Simulation summary

Compound	Symmetry	Case	experimental value	Method	Result
spinel CoRh2O4	-	biaxially strained by -2.25% in the (001) plane	-	PET-OMat-S (machine-learned potential)	average volume per atom 11.1 Å3/atom
CuPt-type In0.5Ga0.5As	-	-	-	PBE+D3	average volume per atom 26.1 Å3/atom
Sc2CO	R-3m	biaxially strained by +0.8% in the (0001) plane	-	LDA	density of states N(E) averaged over approximately EF ± 0.2 eV 0.077 states/eV per atom
rocksalt ZrN	Fm-3m	biaxially strained by +2% in the (001) plane	unstrained ZrN (Fm-3m): volume = 11.99 Å³/atom (diffraction)	r2SCAN	average volume per atom 12.5 Å3/atom